First-principles data

PBE run on ZnS, (110) film, thickness t ≈ 10 Å finished: calculated band gap = 2.6 eV
PET-OMAD-S (machine-learned potential) run on chalcopyrite MgSiN2 (1 1 0) [#122], t_film = 9.8 Å finished: surface energy = 2.2 J/m2
PBEsol run on rhombohedral Fe2O3 (0001) [#167], t_film = 6.6 Å finished: mean distance to the nearest neighbour = 1.832 Å, distance between the film's outermost nuclei = 5.146 Å, shortest distance between two atoms = 1.797 Å
PBEsol run on RuIr [P-3m1] finished: energy of formation = 0.0 eV/atom
HSE06 run on InGaAl2O6 [Cm] finished: calculated band gap = 4.7 eV
r²SCAN run on monoclinic MgZn4Te5 [#8] finished: lattice constant a = 7.561 Å, lattice constant b = 4.366 Å, lattice constant c = 18.09 Å
LDA run on beta-CoAl, substitutional Ru on the Al site, sublattice concentration 1/16 finished: density of states within about 0.4 eV of the Fermi level = 0.659 states/eV per atom, spin polarisation near the Fermi level = 2.98 %, net spin moment of the cell = 3.481 μB, largest spin moment on one atom = 0.993 μB
r²SCAN run on cubic SnSi7 [#215], substitutional C on the Si site (next to 3 Si and 1 Sn), sublattice concentration 1/28 (remark: doubtful: it includes the strain energy of another functional's geometry) finished: substitution energy = 1.4 eV
r²SCAN run on orthorhombic ZrSc5GaTe2 [#38] finished: volume = 23 Å³/atom
r²SCAN run on hexagonal MgGa3 [#194], substitutional Al on the Mg site, sublattice concentration 1/6 (remark: doubtful) finished: density of states within about 0.4 eV of the Fermi level = 0.415 states/eV per atom
PBE run on orthorhombic InGaAlAs3 (0 1 0) [#44], t_film = 4.2 Å finished: mean distance to the nearest neighbour = 2.470 Å, distance between the film's outermost nuclei = 3.098 Å, shortest distance between two atoms = 2.422 Å
GFN1-xTB (tight binding) run on orthorhombic B6P4SbAs [#21] finished: volume = 13 Å³/atom
PBE run on C54 TiSi2 [Fddd], (001) surface, 10.6 Å film finished: work function = 3.8 eV; vs expt.: TiSi2 (Fddd): work function = 3.95 eV
PW91+SOC run on tetragonal InSb [#123] (remark: doubtful: it includes the strain energy of another functional's geometry) finished: energy of mixing from In and Sb in the I4/mmm structure = -31.01 meV/atom
PBE run on cubic Mg3Ru2 [#213] finished: volume = 17 Å³/atom; vs expt.: volume = 16.63 Å³/atom (diffraction)
LDA run on MgSn2O3 [P21/m], (010) surface, 4.0 Å film finished: ionization energy = 5.1 eV
PBEsol run on monoclinic Sc2AlInN4 (0 1 0) [#8], t_film = 4.7 Å finished: calculated smallest direct gap = 1.051 eV
SevenNet-l3i5 (machine-learned potential) run on α-quartz SiO2 (0001), t_film = 5.5 Å finished: surface energy = 2.2 J/m2; vs expt.: SiO2 (quartz, P3121): mean surface energy = 0.78 J/m² (powder)
LDA run on rhombohedral ScInO3 [#161] finished: bulk modulus = 185 GPa
PBE run on In [Fm-3m], (001) surface, 14.4 Å film finished: calculated band gap = 0.0 eV; vs expt.: bulk In (phase not stated): band gap = 0 eV (a metal, no gap)
r²SCAN+D3(BJ) run on Hf3SSe5 [Cm], sheet, 3 layers finished: mean distance to the nearest neighbour = 2.621 Å, height between the outermost atoms = 15.47 Å, mean spacing of the layers = 6.159 Å
WC run on rock-salt TaC (0 0 1), t_film = 6.7 Å finished: calculated band gap = 0.0 eV
PBEsol run on rhombohedral Li2TaNbO6 (11-20) [#148], t_film = 5.2 Å finished: mean distance to the nearest neighbour = 1.868 Å, distance between the film's outermost nuclei = 5.504 Å, shortest distance between two atoms = 1.778 Å
PBEsol run on monoclinic Hf4TiC5 [#12], substitutional Nb on the Hf site (site 2 of 2), sublattice concentration 1/12 finished: density of states within about 0.4 eV of the Fermi level = 0.171 states/eV per atom
PBE run on CuPt-type Ga2AsSb (11-20), t_film = 6.2 Å finished: electron affinity = 4.6 eV
MACE-MPA-0 (machine-learned potential) run on tetragonal ZrTiN2 (1 1 0) [#123], t_film = 4.4 Å finished: surface energy = 1.4 J/m2
PBEsol run on tetragonal TlGaTe2 (1 0 1) [#140], t_film = 7.9 Å finished: surface energy = 0.4 J/m2
PBE+D3(BJ) run on monoclinic BiSbTe3 [#10] (remark: doubtful: the gap is so narrow that the bands may be crossed or inverted) finished: calculated smallest direct gap = 0.073 eV
PET-OMat-S (machine-learned potential) run on CdMnS2 [R3m], (11-20) surface, 8.2 Å film (remark: not the ground state) finished: surface energy = 0.4 J/m2
LDA run on monoclinic HfVTe4 [#10], sheet, 2L finished: net moment = 0.2 μB/atom
PET-MAD-S 1.6 (machine-learned potential) run on orthorhombic PtSn4 [#68] finished: energy of formation = -0.2 eV/atom
PBE run on tetragonal Ga4NP3 [#115], neutral P self-interstitial, calculated in a cell of 32 atoms finished: net spin moment of the cell = 1 μB, largest spin moment on one atom = 0.099 μB